Simulation summary

Within LAK, monoclinic Pb7Bi4Se13 (C2/m) is found to have a formation energy of -0.55 eV per atom.

orthorhombic CsCuZrS3 (Cmcm) was studied in HSE06+D3, where its formation energy equals -1.50 eV per atom.

alpha-Dy2S3 was studied in PBE0, where its formation energy equals -2.33 eV per atom.

Within rev-vdW-DF2, tetragonal HgIn2Se4 (I-4) is found to have a formation energy of -0.42 eV per atom.

Within DFT (LDA), rhombohedral Bi2MnTe4 (R-3m) is found to have a formation energy of -0.06 eV per atom.

Within hybrid DFT (HSE06), orthorhombic NiB (Cmcm) is found to have a formation energy of -0.23 eV per atom. In experiments on it, the formation enthalpy is -46 kJ/mol (quoted from thermochemical reference data).

Within r2SCANh, trigonal CaI2 (P-3m1) is found to have a formation energy of -1.91 eV per atom. When it is measured, the formation enthalpy is -533.5 kJ/mol (single crystal, 298 K).

Within rVV10, Cs2HgSn3S8 (P212121) is found to have a formation energy of -0.64 eV per atom.

Within revTPSS, monoclinic Cs3Nb2AsSe11 (Cc) is found to have a formation energy of -0.82 eV per atom.

Within r2SCAN-L, gamma-Ge3N4 (Fd-3m) is found to have a formation energy of 0.01 eV per atom. Experiment gives Ge3N4 (phase not stated) a formation enthalpy of -65.3 kJ/mol (298 K).

orthorhombic PrPt (Pnma) was studied in SCAN, where its formation energy equals -1.33 eV per atom. In experiments on PrPt (Cmcm), the formation enthalpy is -206.9 kJ/mol (298 K, high temperature calorimetry).

Cs2CdGe3S8 (P212121) was studied in r2SCANh, where its formation energy equals -0.85 eV per atom.

Within optB86b-vdW, Na2In2SiS6 (Cc) is found to have a formation energy of -0.88 eV per atom.

CoNb2O6 (Pbcn) was studied in PBE+U, where its formation energy equals -2.66 eV per atom.

Within hybrid DFT (HSE06), monoclinic Na2In2GeSe6 (Cc) is found to have a formation energy of -0.81 eV per atom.

Within DFT-PBE, hexagonal Sc5Pb3 (P6_3/mcm) is found to have a formation energy of -0.47 eV per atom. Experimentally, it has a formation enthalpy of -490 kJ/mol (give or take 0.03, by direct synthesis calorimetry).

Within RPA, LaIr3 (R-3m) (on the r2SCAN structure) is found to have a formation energy of -0.50 eV per atom.

Within r2SCAN+rVV10, corrected for spin-orbit coupling, YbP (Fm-3m) is found to have a formation energy of -1.53 eV per atom.

orthorhombic YCu2 (Imma) was studied in rev-vdW-DF2, where its formation energy equals -0.30 eV per atom.

Within DFT (LDA), zincochromite (ZnCr2O4) is found to have a formation energy of -2.07 eV per atom. Experimentally, it has a formation enthalpy of -1550 kJ/mol (298 K, thermochemical tables).

Within DFT-PBEsol, orthorhombic Ru2Si3 is found to have a formation energy of -0.69 eV per atom.

beta-SrCN2 was studied in hybrid DFT (HSE06), where its formation energy equals -0.86 eV per atom. Experimentally, SrCN2 (phase not stated) has a formation enthalpy of -72.5 kcal/mol (298 K).

Within B3LYP, TaFe2 (P63/mmc) is found to have a formation energy of 0.00 eV per atom. When it is measured, the formation enthalpy is -13.8 kcal/mol, or -0.199 eV/atom (298 K).

Within MS2, niggliite (PtSn) is found to have a formation energy of -0.58 eV per atom. As measured, it has a formation enthalpy of -117 kJ/mol (give or take 0.022, at 298 K, by direct calorimetry).

monoclinic Cu2GeS3 was studied in SCAN, where its formation energy equals -0.40 eV per atom. Measurements on Cu2GeS3 (Cc) find a formation enthalpy of -226 kJ/mol (298 K, EMF).

Within PET-OMat (a learned potential that was trained on PBE), at its own relaxed structure and not DFT's, beta-FeB is found to have a formation energy of -0.37 eV per atom. Experimentally, FeB (Pnma) has a formation enthalpy of -17 kcal/mol (298 K).

CsCl-type ScAl was studied in DFT (r2SCAN), where its formation energy equals -0.47 eV per atom.

CsCl-type YAu was studied in vdW-DF-cx, where its formation energy equals -0.90 eV per atom.

monoclinic BaSnS2 (P2_1/c) was studied in PBE+D3, where its formation energy equals -1.39 eV per atom.

L12 Pd3Sn (Pm-3m) was studied in HSE06, corrected for spin-orbit coupling, where its formation energy equals -0.64 eV per atom.

griceite (LiF) was studied in r2SCAN+rVV10, where its formation energy equals -3.20 eV per atom. When it is measured, the formation enthalpy is -611.7 kJ/mol (298 K).

Within r2SCAN+D4, Heusler Co2TiGa is found to have a formation energy of -0.52 eV per atom. In the lab, it shows a formation enthalpy of -216.8 kJ/mol (powder, 298 K, high-temperature direct synthesis calorimetry).